{"compound": "wolframite-type indium niobate", "measured": "bulk modulus 179 GPa (powder, synchrotron X-ray diffraction under pressure)", "method": "DFT-r2SCAN", "K0 [GPa]": 182}
{"compound": "Ba4Ta2S9", "space_group": "P2/c", "method": "DFT-r2SCAN", "K0 [GPa]": 43}